{"formula": "CaTe", "sg": "F-43m", "case": "at 1.5 GPa", "xc": "PBEsol", "εs": 6.3}
{"formula": "SrMg2H6", "sg": "P-31m", "xc": "SCAN+rVV10", "calculated Eg [eV]": 3.29}
{"formula": "ordered CrTe1.25Se0.75", "sg": "R3", "xc": "HSE06", "formation enthalpy [eV atom⁻¹]": -0.41}
{"formula": "GaIn5P6", "sg": "P31m", "xc": "r2SCAN", "lowest zone-center optical phonon frequency (negative if imaginary) [cm^-1]": 57.06, "directionally averaged lattice thermal conductivity κL at 300 K [W/m·K]": 40.60, "lattice contribution to the thermal conductivity normal to the c axis at 300 K [W/m·K]": 40.92, "κL,c(300 K) [W/m·K]": 39.96, "directionally averaged lattice thermal conductivity at 300 K without isotope scattering [W/m·K]": 41.00}
{"formula": "Ba3P2O2Se6", "sg": "P-3m1", "xc": "HSE03", "calculated Eg [eV]": 1.76}
{"formula": "Cd3STe2", "sg": "P-3m1", "xc": "WC", "D(E) averaged from about 0.2 eV below to about 0.2 eV above EF [states/eV per atom]": 0.352}
{"formula": "In2AlNSb2", "sg": "P3m1", "case": "at 2 GPa", "xc": "r2SCAN", "unit cell dimension a [Å]": 4.114, "unit cell dimension c [Å]": 10.28, "density [g/cm³]": 5.666, "average distance from each atom to its closest neighbor [Å]": 2.361, "distance from nitrogen to the closest atom in its first coordination shell [Å]": 1.851, "first-shell N bond distance (max.) [Å]": 1.851}
{"formula": "K5AuIBr3", "sg": "Cm", "xc": "PBEsol", "formation enthalpy [eV atom⁻¹]": -1.44}
{"formula": "LiICl2", "sg": "P6_3/mmc", "xc": "HSE06", "conduction-band effective mass [m_e]": 0.53}
{"formula": "HfCdNa2Se2Te2", "sg": "Fmm2", "xc": "PBEsol", "remark": "doubtful", "reciprocal of the direction-averaged inverse hole effective mass [m_e]": 0.888}
{"formula": "PtCaBr6", "sg": "R-3", "xc": "HSE06", "calculated minimum direct band gap [eV]": 2.494}
{"formula": "Al3CuSr", "sg": "Fmm2", "xc": "SCAN+rVV10", "D(E) averaged from about 0.4 eV below to about 0.4 eV above EF [states/eV per atom]": 0.365}
{"formula": "PbCd4SeTe4", "sg": "I4/mmm", "xc": "PET-MAD-S 1.6 (machine-learned potential)", "mean atomic volume [A^3/atom]": 28.4}
{"formula": "Ir6CoFe2", "sg": "P-31m", "case": "+4.5% biaxial strain in the (0001) plane, other dimensions held", "xc": "PBEsol", "remark": "without LO-TO splitting", "top zone-centre optical mode [cm^-1]": 256}
{"formula": "In4CuNi2", "sg": "I4/mmm", "xc": "r2SCAN", "density [g/cm³]": 8.720, "average distance from each atom to its closest neighbor [Å]": 2.705, "unit cell dimension a [Å]": 6.266, "unit cell dimension c [Å]": 6.210, "mean distance between the indium site and the 12 closest atoms [Å]": 2.914}
{"formula": "MgH4O2I2", "sg": "C2/m", "xc": "r2SCAN", "conduction-band effective mass [m_e]": 0.34}
{"formula": "Ga3IrLa", "sg": "I4mm", "xc": "MACE-MPA-0 (machine-learned potential)", "elastic constant C44 [GPa]": 32.81, "polycrystalline Poisson's ratio ν (Hill average)": 0.342, "polycrystalline longitudinal sound velocity [km/s]": 3.540, "vt (polycrystal) [km/s]": 1.735, "θD^el [K]": 212.2}
{"formula": "CoSb2-type iridium pernitride", "case": "-2.4% biaxial strain in the (010) plane", "xc": "HSE06", "first-shell N bond distance (max.) [Å]": 1.403, "relative change in the (010) interplanar spacing [%]": 0.718}
{"formula": "Al2GeS", "sg": "I-42d", "case": "-1.5% biaxial strain in the (110) plane", "xc": "r2SCAN", "strain energy [meV per atom]": 4.679, "average in-plane stress (tensile positive) [GPa]": -2.312}
{"formula": "NiAl3 (nickel trialuminide)", "sg": "C2/m", "case": "+2% uniaxial strain along [100], other dimensions held", "xc": "HSE06", "remark": "doubtful: it relaxed to a cell whose proportions differ from the given one's by over 8%", "D(E) averaged from about 0.2 eV below to about 0.2 eV above EF [states/eV per atom]": 0.321, "average Fermi velocity [10⁵ m/s]": 8.559, "strain energy [meV per atom]": 4.484, "uniaxial stress σ (positive in tension) [GPa]": 4.634}
{"formula": "ZrNiCuAl", "sg": "P-6m2", "xc": "PBEsol", "lowest zone-center optical phonon frequency (negative if imaginary) [cm^-1]": 123.4, "basal-plane resistivity due to electron-phonon scattering at 300 K [μΩ cm]": 37.76, "phonon-limited resistivity along the c axis at 300 K [μΩ cm]": 108.0, "e-ph coupling constant": 0.457, "conduction-electron mean free path at 300 K [nm]": 3.875}
{"formula": "ZrS2 (zirconium disulfide)", "sg": "P6_3mc", "case": "on the lattice of VS2", "xc": "PBEsol+SOC", "calculated Eg [eV]": 0.00, "measured": "unstrained ZrS2 (1T octahedral layered, P-3m1): band gap = 1.68 eV"}
{"formula": "Pb2HgS3", "sg": "C2/m", "xc": "SevenNet-l3i5 (machine-learned potential)", "remark": "without LO-TO splitting", "top zone-centre optical mode [cm^-1]": 256}
{"formula": "layered perovskite strontium orthotitanate", "case": "+1% biaxial strain in the (110) plane", "xc": "PET-OMAD-S (machine-learned potential)", "remark": "without LO-TO splitting", "top zone-centre optical mode [cm^-1]": 535, "measured": "unstrained Sr2TiO4 (I4/mmm): highest zone-centre phonon = 578 cm⁻¹ (powder, Raman)"}
{"formula": "CaO2 (calcium peroxide)", "sg": "Cmcm", "xc": "PBEsol", "mean atomic volume [A^3/atom]": 13.9}
{"formula": "Au2Mo3Ti3", "sg": "R32", "xc": "PBEsol", "remark": "doubtful", "electrical resistivity at 300 K [μΩ cm]": 154.6}
{"formula": "BeLiKTe2", "sg": "P3m1", "xc": "LAK", "conduction-band effective mass [m_e]": 0.22}
{"formula": "ordered Sn0.5Si0.5O2", "sg": "Cmmm", "xc": "GW (G₀W₀@HSE06)", "calculated minimum direct band gap [eV]": 5.120}
{"formula": "AlB4N5", "sg": "I-4", "xc": "rev-vdW-DF2", "remark": "doubtful: it includes the strain energy of another functional's geometry", "formation enthalpy [eV atom⁻¹]": -1.23}
{"formula": "rhombohedral aluminum carbide", "sg": "R-3m", "case": "+5.4% shear strain between [0001] and [11-20]", "xc": "LDA", "strain energy [meV per atom]": 11.36, "shear stress τ [GPa]": 6.083}
{"formula": "Mn3Mg3Se4Te2", "sg": "P3m1", "case": "+2% biaxial strain in the (0001) plane", "xc": "HSE06", "remark": "not the ground state", "largest on-site spin moment [Bohr magnetons]": 4.625, "strain energy [meV per atom]": 5.490, "average in-plane stress (tensile positive) [GPa]": 1.518}
{"formula": "LaMo2Si2C", "sg": "P4/mmm", "xc": "PET-OMAD-S (machine-learned potential)", "bulk modulus B0 [GPa]": 159}